Calculated properties

trigonal GaScO3 (P3m1) by r2SCAN → calculated bandgap energy 2.25 eV
monoclinic AlB3N3P (Cm), under biaxial strain of +3% in the (001) plane, other dimensions fixed by HSE06@PBE → calculated bandgap energy 1.92 eV
trigonal MgZnTe2 (P3m1) by HSE06 → calculated bandgap energy 2.09 eV
monoclinic CaGa2C2 (P2/m) by r2SCAN → calculated bandgap energy 0.00 eV
monoclinic In5Al2N7 (C2), +1.6% biaxial strain parallel to (001) by PBE0@PBE → calculated bandgap energy 1.99 eV
trigonal HfO2 (P-3m1), shear strain of +3.6% between the [11-20] and [0001] directions by PBE+D3(BJ) → calculated bandgap energy 4.52 eV; vs measured: unstrained HfO2 (P21/c): band gap 5.9 eV
monoclinic In3Au5O4 (C2/m) by PBE → calculated bandgap energy 0.00 eV
rhombohedral Sb2Se2Te (R-3m) by HSE06@PBE → calculated bandgap energy 0.45 eV